DFT results

tetragonal HfSnTe4 (I-4), biaxially strained by +1.2% in the (001) plane
functional: DFT (PBE)
cell length a: 6.561 angstrom
cell parameter along the c axis: 11.55 angstrom
theoretical density: 5.394 g/cm3
average distance from each atom to its closest neighbor: 2.761 angstrom
shortest Te nearest-neighbour distance: 2.751 angstrom
maximum distance from Te to its first-shell neighbors: 2.809 angstrom

ε-Cu3Sn (Pmmn), biaxially strained by -1.2% in the (001) plane
functional: DFT (PBEsol)
cell length a: 4.213 angstrom
cell parameter along the b axis: 5.378 angstrom
cell parameter along the c axis: 4.856 angstrom
theoretical density: 9.338 g/cm3
average distance from each atom to its closest neighbor: 2.592 angstrom
shortest Sn nearest-neighbour distance: 2.684 angstrom
measured: Cu3Sn (Pmmn): a = 4.32, b = 5.49, c = 4.74 Å (diffraction, on the paper's own axes); unstrained Cu3Sn (orthorhombic Cu3Ti type, Pmmn): density = 8.9 g/cm³

rhombohedral Sc2InGaO6 (R3)
functional: DFT (PBE)
cell length a: 5.319 angstrom
cell parameter along the c axis: 14.35 angstrom
theoretical density: 5.248 g/cm3
average distance from each atom to its closest neighbor: 2.034 angstrom

cubic Ce3Ga (Pm-3m), under an applied pressure of 0.5 GPa
functional: DFT (LDA)
cell length a: 4.463 angstrom
theoretical density: 9.153 g/cm3
average distance from each atom to its closest neighbor: 3.156 angstrom
shortest Ga nearest-neighbour distance: 3.156 angstrom
maximum distance from Ga to its first-shell neighbors: 3.156 angstrom
volumetric strain: -0.694 %

monoclinic Co2PdNiGe4 (Pm), uniaxial strain ∥ [010]: -1%
functional: DFT (PBEsol)
cell length a: 5.357 angstrom
cell parameter along the b axis: 3.369 angstrom
cell parameter along the c axis: 6.014 angstrom
theoretical density: 8.774 g/cm3
average distance from each atom to its closest neighbor: 2.344 angstrom
shortest Ni nearest-neighbour distance: 2.362 angstrom

NiAs-type CrTe (P63/mmc), biaxially strained by -2.4% in the (11-20) plane
functional: DFT (PBEsol)
cell length a: 3.974 angstrom
cell parameter along the c axis: 5.786 angstrom
theoretical density: 7.403 g/cm3
average distance from each atom to its closest neighbor: 2.713 angstrom
shortest Cr nearest-neighbour distance: 2.713 angstrom
maximum distance from Cr to its first-shell neighbors: 2.893 angstrom
measured: unstrained CrTe (NiAs type (B8), P63/mmc): a = 3.98, c = 6.21 Å

orthorhombic CdHgZnSe3 (Imm2)
functional: DFT (PBEsol)
cell length a: 4.188 angstrom
cell parameter along the b axis: 4.194 angstrom
cell parameter along the c axis: 17.99 angstrom
theoretical density: 6.468 g/cm3
average distance from each atom to its closest neighbor: 2.547 angstrom
shortest Cd nearest-neighbour distance: 2.616 angstrom

NaPt3Al (P6/mmm), -2% uniaxial strain along [0001]
functional: DFT (PBE)
cell length a: 5.542 angstrom
cell parameter along the c axis: 6.536 angstrom
theoretical density: 12.13 g/cm3
average distance from each atom to its closest neighbor: 2.612 angstrom
shortest Pt nearest-neighbour distance: 2.479 angstrom
maximum distance from Pt to its first-shell neighbors: 2.479 angstrom

rhombohedral Li16Nb2N8O (R-3), biaxially strained by +0.8% in the (0001) plane
functional: DFT (PBE)
cell length a: 6.022 angstrom
cell parameter along the c axis: 25.28 angstrom
theoretical density: 2.666 g/cm3
average distance from each atom to its closest neighbor: 2.017 angstrom
shortest O nearest-neighbour distance: 1.950 angstrom
maximum distance from O to its first-shell neighbors: 2.054 angstrom
measured: unstrained Li16Nb2N8O (R-3): a = 5.984 Å (single crystal, single-crystal diffraction)

monoclinic HfSnSe2Te2 (Pm), biaxially strained by +2.4% in the (100) plane
functional: r2SCAN+D3(BJ)
cell length a: 6.436 angstrom
cell parameter along the b axis: 3.923 angstrom
cell parameter along the c axis: 7.152 angstrom
theoretical density: 6.532 g/cm3
average distance from each atom to its closest neighbor: 2.753 angstrom
shortest Te nearest-neighbour distance: 2.922 angstrom

orthorhombic Sb2Se3 (Pnma), uniaxial strain ∥ [001]: -0.5%
functional: PBE+D3(BJ)
cell length a: 11.70 angstrom
cell parameter along the b axis: 3.995 angstrom
cell parameter along the c axis: 11.26 angstrom
theoretical density: 6.067 g/cm3
average distance from each atom to its closest neighbor: 2.693 angstrom
shortest Se nearest-neighbour distance: 2.643 angstrom
measured: Sb2Se3 (Pnma): a = 11.781, b = 3.977, c = 11.631 Å (powder X-ray diffraction, on the paper's own axes); unstrained Sb2Se3 (orthorhombic, Pnma): density = 5.81 g/cm³

monoclinic CoTeO2F2 (C2/c)
functional: PBE+U
cell length a: 12.06 angstrom
cell parameter along the b axis: 5.205 angstrom
cell parameter along the c axis: 5.283 angstrom
conventional-cell β: 110.1 °

rhombohedral ordered Cd0.5Zn0.5Te (R3m), biaxially strained by -1.5% in the (0001) plane
functional: DFT (PBEsol)
cell length a: 4.354 angstrom
cell parameter along the c axis: 22.04 angstrom
theoretical density: 5.960 g/cm3
average distance from each atom to its closest neighbor: 2.658 angstrom
shortest Zn nearest-neighbour distance: 2.617 angstrom
maximum distance from Zn to its first-shell neighbors: 2.648 angstrom

monoclinic CaPbZrTiO6 (Pm)
functional: DFT (PBEsol)
cell length a: 4.339 angstrom
cell parameter along the b axis: 3.917 angstrom
cell parameter along the c axis: 7.851 angstrom
theoretical density: 6.003 g/cm3
average distance from each atom to its closest neighbor: 2.008 angstrom
conventional-cell β: 90.27 °

orthorhombic In2AlN3 (Cmc21), biaxially strained by +2.25% in the (100) plane
functional: DFT (PBEsol)
cell length a: 3.308 angstrom
cell parameter along the b axis: 18.03 angstrom
cell parameter along the c axis: 5.616 angstrom
theoretical density: 5.923 g/cm3
average distance from each atom to its closest neighbor: 1.999 angstrom
shortest In nearest-neighbour distance: 2.148 angstrom

rhombohedral ZrTaNbVC4 (R3m), biaxially strained by +2% in the (0001) plane
functional: DFT (PBEsol)
cell length a: 3.195 angstrom
cell parameter along the c axis: 30.14 angstrom
theoretical density: 8.676 g/cm3
average distance from each atom to its closest neighbor: 2.210 angstrom
shortest Zr nearest-neighbour distance: 2.289 angstrom
maximum distance from Zr to its first-shell neighbors: 2.319 angstrom

Sc4AlN5 (C2/m), -1% biaxial strain in the (010) plane
functional: DFT (PBE)
cell length a: 10.30 angstrom
cell parameter along the b axis: 3.154 angstrom
cell parameter along the c axis: 7.615 angstrom
theoretical density: 4.256 g/cm3
average distance from each atom to its closest neighbor: 2.175 angstrom
shortest Sc nearest-neighbour distance: 2.193 angstrom

BaCa2V2O7 (Cmcm)
functional: PBE+U
cell length a: 19.22 angstrom
cell parameter along the b axis: 5.655 angstrom
cell parameter along the c axis: 5.629 angstrom

monoclinic CuIn4AuSn4 (C2)
functional: DFT (PBEsol)
cell length a: 6.333 angstrom
cell parameter along the b axis: 11.83 angstrom
cell parameter along the c axis: 6.296 angstrom
theoretical density: 8.408 g/cm3
average distance from each atom to its closest neighbor: 2.748 angstrom
conventional-cell β: 90.01 °

rhombohedral GeVCSn (R3m), under an applied pressure of 4 GPa
functional: rev-vdW-DF2
cell length a: 3.082 angstrom
cell parameter along the c axis: 24.68 angstrom
theoretical density: 6.238 g/cm3
average distance from each atom to its closest neighbor: 2.164 angstrom
shortest Sn nearest-neighbour distance: 2.322 angstrom
maximum distance from Sn to its first-shell neighbors: 2.322 angstrom

tetragonal ordered In0.5Ga0.5Te (I4/mcm)
functional: DFT (PBEsol)
cell length a: 8.262 angstrom
cell parameter along the c axis: 6.679 angstrom
theoretical density: 6.406 g/cm3
average distance from each atom to its closest neighbor: 2.828 angstrom
shortest Te nearest-neighbour distance: 2.657 angstrom
maximum distance from Te to its first-shell neighbors: 2.657 angstrom

trigonal TaNb2N3 (P-3m1), under an applied pressure of 2.5 GPa
functional: DFT (r2SCAN)
cell length a: 3.115 angstrom
cell parameter along the c axis: 7.601 angstrom
theoretical density: 10.62 g/cm3
average distance from each atom to its closest neighbor: 2.189 angstrom
shortest Nb nearest-neighbour distance: 2.208 angstrom
maximum distance from Nb to its first-shell neighbors: 2.222 angstrom

orthorhombic Hf2ZrSiSe8 (Amm2), under an applied pressure of 0.5 GPa
functional: PBE+D3(BJ)
cell length a: 5.220 angstrom
cell parameter along the b axis: 7.418 angstrom
cell parameter along the c axis: 15.06 angstrom
theoretical density: 6.310 g/cm3
average distance from each atom to its closest neighbor: 2.516 angstrom
shortest Hf nearest-neighbour distance: 2.542 angstrom

monoclinic Li4ScNbN4 (P2/m), uniaxial strain ∥ [100]: -2%
functional: DFT (PBEsol)
cell length a: 5.279 angstrom
cell parameter along the b axis: 3.177 angstrom
cell parameter along the c axis: 5.512 angstrom
theoretical density: 3.981 g/cm3
average distance from each atom to its closest neighbor: 2.026 angstrom
shortest N nearest-neighbour distance: 1.967 angstrom